First-principles data

With HSE06@PBE, we obtain for W2MoO9 (Cmmm) (+2.25% shear strain between [001] and [010]) a calculated band-gap energy of 1.85 eV.
Calculations on rhombohedral BiAl3O6 (R3) with revPBE yield a calculated band-gap energy of 2.70 eV.
With PBEsol, we obtain for monoclinic ScCu2InO4 (P2/m) (-4.5% uniaxial strain along [100], other dimensions held) an E_strained − E_unstrained of 16.73 meV/atom and a σ_uniaxial (tensile > 0) of -8.834 GPa.
With PET-MAD-S 1.6 (machine-learned potential), we obtain for monoclinic BaHg2Si2Se7 (Pc) (+2% biaxial strain in the (001) plane) an E_strained − E_unstrained of 2.211 meV/atom and a mean in-plane stress (negative in compression) of 0.566 GPa.
Calculations on alpha-elemental tin with LAK yield a volume per atom of 38.1 A^3/atom. Measurements on Sn (Fd-3m) find a volume of 34.19 Å³/atom (diffraction).
With PBE, we obtain for orthorhombic Y11Co4Bi9 (Cmmm) a volume per atom of 25.7 A^3/atom.
With r2SCAN, we obtain for orthorhombic Li5PS4Cl2 (Amm2) a volume per atom of 18.4 A^3/atom.
Calculations on Au2Ga2Se3Te (P3m1) with LDA yield an electronic DOS in a window of about ±0.2 eV centered on the Fermi energy of 0.659 states/eV per atom.
With PET-OMat-S (machine-learned potential), we obtain for rhombohedral PbLaTi2O6 (R32) a frequency of the lowest Γ-point optical mode (negative values denote imaginary frequencies) of 40.46 1/cm.
With MACE-MPA-0 (machine-learned potential), we obtain for Zn4GeS6 (Cc) a volume per atom of 21.0 A^3/atom.
Calculations on rhombohedral Al6P5As (R3) with vdW-DF-cx yield a volume per atom of 21.4 A^3/atom.
Calculations on In3GaO6 (R3) (+1.5% biaxial strain in the (0001) plane, other dimensions held) with PBEsol yield a nearest-neighbor distance averaged over all atoms of 2.070 Å, a shortest O nearest-neighbour distance of 1.995 Å and a longest O–neighbour distance in the first coordination sphere of 2.297 Å.
Calculations on monoclinic In2AlAs3 (Cc) with PBEsol yield a volume per atom of 26.3 A^3/atom.
With PBEsol, we obtain for orthorhombic ordered Ge0.25Si0.75O2 (Pmmm) (-1% uniaxial strain along [001]) an effective mass of electrons of 0.43 m_0.
With r2SCAN, we obtain for Ba2AsVO6 (P4/mmm) a magnetic moment per atom of 0.06 Bohr magnetons per atom.
With PET-OMat-S (machine-learned potential), we obtain for MnRhNiSi (F-43m) a volume per atom of 12.5 A^3/atom.
Calculations on cubic perovskite SrNbO3 (Pm-3m) (-1.2% biaxial strain in the (001) plane) with PBEsol yield a calculated band-gap energy of 0.00 eV.
Calculations on Ba2SrTi3O9 (P4mm) (+3% biaxial strain in the (100) plane) with HSE06 yield a calculated band-gap energy of 3.32 eV.
With PET-OMat-S (machine-learned potential), we obtain for rhombohedral InCrO3 (R3c) a bulk modulus K of 168 GPa.
With PBEsol, we obtain for Ga2AlSb3 (Imm2) (remark: without LO-TO splitting) a top zone-centre optical mode of 313 1/cm.
Calculations on orthorhombic TaWO5 (Amm2) with LDA (remark: doubtful: it includes the strain energy of another functional's geometry) yield an E_f of -2.78 eV/atom.
With PBE, we obtain for Bi (Im-3m) an electronic DOS in a window of about ±0.2 eV centered on the Fermi energy of 0.678 states/eV per atom, an average band velocity magnitude at E_F of 13.15 10⁵ m/s and a ΔE (vs. R-3m phase) of 139.5 meV/atom.
With rSCAN, we obtain for AgZn (R-3m) (remark: doubtful: it includes the strain energy of another functional's geometry) a ΔE (vs. P4/mmm phase) of 19.29 meV/atom.
Calculations on orthorhombic ordered ZnS0.5Se0.5 (Amm2) with LDA yield an electronic DOS in a window of about ±0.2 eV centered on the Fermi energy of 0.176 states/eV per atom and an average band velocity magnitude at E_F of 4.193 10⁵ m/s.
With MACE-MPA-0 (machine-learned potential), we obtain for rhombohedral SrAl2B2Se7 (R32) an E_f of -0.60 eV/atom.
With SevenNet-0+D3(BJ) (machine-learned potential), we obtain for trigonal LiBaGaF6 (P-31c) (+0.5% uniaxial strain along [0001]) an E_strained − E_unstrained of 0.064 meV/atom and a σ_uniaxial (tensile > 0) of 0.274 GPa.
Calculations on tetragonal ordered Ga0.8Al0.2As (I-4) with r2SCAN+D3(BJ) (remark: doubtful: it includes the strain energy of another functional's geometry) yield an E_f of -0.47 eV/atom.
Calculations on monoclinic ordered PbS0.25Se0.25Te0.5 (Pm) with PET-OMAD-S (machine-learned potential) yield an E_f of -0.38 eV/atom.
Calculations on GeBiSbS4 (R3m) with rev-vdW-DF2 yield a D_calc of 5.278 g/cm³, a nearest-neighbor distance averaged over all atoms of 2.682 Å, a cell length a of 3.910 Å, a c of 37.89 Å and an avg. 1NN shell distance (S site) of 2.823 Å.
With PBEsol, we obtain for cubic Ca3CSe (Pm-3m) a bulk modulus K of 50 GPa.
With r2SCAN, we obtain for tetragonal BaSnTi2O6 (I4mm) (remark: doubtful: it includes the strain energy of another functional's geometry) an E_f of -2.95 eV/atom.
Calculations on 8H-zinc monosulfide (P63mc) (+0.75% uniaxial strain along [0001]) with Stillinger-Weber (force field) yield a volume per atom of 19.8 A^3/atom. Measurements on unstrained ZnS (8-layer polytype, P63mc) find a volume of 19.71 Å³/atom (diffraction).